revPBE run on half-Heusler zirconium nickel stannide finished: elastic constant C33 = 222 GPa, elastic constant C44 = 65.1 GPa, elastic constant C66 = 65.1 GPa
revPBE run on montebrasite (LiAlPO5H) finished: theoretical band gap = 5.7 eV
DFT (r2SCAN) run on Lu2O3 (Ia-3) finished: energy of formation = -3.8 eV/atom; vs lab value: formation enthalpy -452.8 kcal/mol (298 K, combustion calorimetry)
AM05 run on alpha-Sn2Hg3K2S8 finished: volume = 29 Å³/atom; vs lab value: volume 27.20 Å³/atom (293 K, diffraction)
rev-vdW-DF2 run on Rb2CuCl4 (rubidium tetrachlorocuprate(II)) (#64) finished: bulk modulus = 18 GPa
B3LYP run on dysprosium nickel antimonide DyNiSb (#216), on the r2SCAN structure (remark: 4f levels left out) finished: theoretical least direct gap = 1.92 eV
B3LYP run on alpha-magnesium dihydride (#136) finished: lattice constant a = 4.514 Å, lattice constant c = 2.988 Å; vs lab value: a = 4.503, c = 3.012 Å (α, rutile type)
vdW-DF2 run on Cs2CuNbSe4 (Fddd) finished: lattice constant a = 5.986 Å, lattice constant b = 15.037 Å, lattice constant c = 26.149 Å; vs lab value: a = 5.804, b = 14.486, c = 25.418 Å (293 K, diffraction, on the paper's own axes)